PBE+U gives Li2Mn2SnO6 (space group Cmce) a magnetic moment of 0.00 μB per atom.
PBEsol predicts that CaTaO2 (space group C2/m) has a mean distance from the Ta site to its 6 nearest neighbours of 2.268 Å.
PBEsol predicts that LuCuBi2 intermetallic (space group No. 129) has a density of states within about 0.2 eV of the Fermi level of 0.330 states/eV per atom.
LDA predicts that L12 PtCu3 (-1% biaxial strain in the (110) plane) (remark: doubtful) has a mean Fermi velocity of 5.203 10⁵ m/s.
r2SCAN predicts that LiZrPdAl (space group P4/nmm) has a density of states within about 0.4 eV of the Fermi level of 0.349 states/eV per atom and an energy relative to the F-43m order of 189.1 meV/atom.
r2SCAN predicts that Mo4Ag (space group I4/m) has a density of states within about 0.2 eV of the Fermi level of 0.903 states/eV per atom, a shear modulus (Hill average) of 62.69 GPa, a Young's modulus (Hill average) of 172.0 GPa, an elastic constant C11 of 306.6 GPa, an elastic constant C12 of 167.9 GPa and an elastic constant C13 of 182.2 GPa.
AM05 predicts that Co3Mo intermetallic (space group No. 194) (on the lattice of Co3Ni) has a density of states within about 0.2 eV of the Fermi level of 0.975 states/eV per atom and a largest spin moment on one atom of 0.001 μB.
HSE06 gives Li2EuGeS4 (space group I-42m) (-0.75% biaxial strain in the (100) plane) a largest spin moment on one atom of 6.711 μB.
r2SCAN predicts that Sc6Bi2SbTe3 (space group No. 12) has a volume of 26.1 Å³ per atom.
PBEsol+SOC predicts that Mg3PdGa3Sn2 intermetallic (space group No. 189) has a density of states within about 0.2 eV of the Fermi level of 0.348 states/eV per atom.
rVV10 gives C6H8N10O10 (space group No. 2) (+1% biaxial strain in the (001) plane) a volume of 10.0 Å³ per atom. Experiment gives unstrained C6H8N10O10 (P-1) a volume of 10.11 Å³/atom (173 K, diffraction).
r²SCAN+rVV10 predicts that AgCuAuSn intermetallic (space group No. 47) (remark: doubtful) has a mean Fermi velocity of 11.75 10⁵ m/s.
r²SCAN+rVV10 gives TaMo2Ni (space group R-3m) a volume of 15.1 Å³ per atom.
HSE06 predicts that LaAsO3 (space group No. 160) (remark: doubtful: two programs disagree under PBEsol) has a theoretical band gap of 5.27 eV.
r2SCAN predicts that CuZr intermetallic (space group No. 221) has a lattice constant a of 3.255 Å, a density of 7.453 g/cm³ and a mean distance to the nearest neighbour of 2.819 Å. In the lab, it shows a = 3.262 Å (CsCl type). In the lab, CuZr (amorphous, metallic glass) shows a density of 7.33 g/cm³.
BEEF-vdW predicts that Sn5Si3 (tin silicide) (space group No. 115) (+2.25% shear strain between [110] and [001]) has a density of states within about 0.2 eV of the Fermi level of 0.110 states/eV per atom.
PET-OMat-S (machine-learned potential) gives TiSe (titanium monoselenide) (space group No. 187) a volume of 17.3 Å³ per atom. Measurements on TiSe (P63/mmc) find a volume of 17.06 Å³/atom (diffraction).
PBEsol gives YPdAl5 intermetallic (space group No. 123) a bulk modulus of 96 GPa.
BLYP gives RbFeO6I (space group No. 149) (remark: doubtful: it includes the strain energy of another functional's geometry) a formation energy of -0.65 eV per atom.
r2SCAN gives MgSc3Ru6Ni2 intermetallic (space group No. 160) a density of 7.937 g/cm³, a mean distance to the nearest neighbour of 2.675 Å, a lattice constant a of 5.074 Å, a lattice constant c of 24.86 Å and a mean distance from the Mg site to its 16 nearest neighbours of 3.002 Å.
LDA predicts that C6H4BBrO2 (space group No. 15) (-1.5% biaxial strain in the (001) plane) has an electron effective mass of 1.56 electron masses.
LDA predicts that CoNiCl6 (cobalt nickel chloride) (space group No. 166) has a magnetic moment of 0.12 μB per atom.
r2SCAN gives MgSnSb2O8 (space group C2/m) an electron effective mass of 0.32 electron masses.
r2SCAN predicts that ScAgSe2 (scandium silver selenide) (space group No. 12) has a hole mass (harmonic mean over directions) of 0.336 m_e and an energy relative to the P3m1 structure of -2.74 meV/atom.
PBEsol gives CuNb (space group Pm-3m) (remark: without LO-TO splitting) a highest zone-center phonon of 163 cm⁻¹.
PBEsol predicts that Ba2RhPdSn4 intermetallic (space group No. 38) (at 6 GPa) has a density of states within about 0.2 eV of the Fermi level of 0.416 states/eV per atom.
GW (G0W0 from HSE06) predicts that Ag3PS4 (silver thiophosphate) (space group No. 121) has a theoretical band gap of 2.42 eV. When Ag3PS4 (Pmn21) is measured, the optical gap is 2.43 eV (at room temperature, by diffuse reflectance).
r2SCAN gives Ag5Sn2 intermetallic (space group No. 2) a density of states within about 0.2 eV of the Fermi level of 0.308 states/eV per atom.
CHGNet 0.3.0 (machine-learned potential) gives HfNi2Al5 (space group I4/mmm) (-3% biaxial strain in the (001) plane) an energy relative to the unstrained cell of 6.638 meV/atom and a mean in-plane stress, positive in tension of -2.828 GPa.
PBEsol predicts that Mn3Se4 (manganese selenide) (space group No. 227) (remark: not the ground state) has a lowest optical phonon at the zone centre (negative if imaginary) of 64.55 cm⁻¹.
PBEsol gives AlSbSSe3 (space group No. 1) (remark: doubtful) a hole mass (harmonic mean over directions) of 0.819 m_e.
HSE06 gives Y4Co4Ga intermetallic (space group No. 12) (remark: doubtful: it relaxed to a cell whose proportions differ from the given one's by over 8%) a volume of 18.8 Å³ per atom.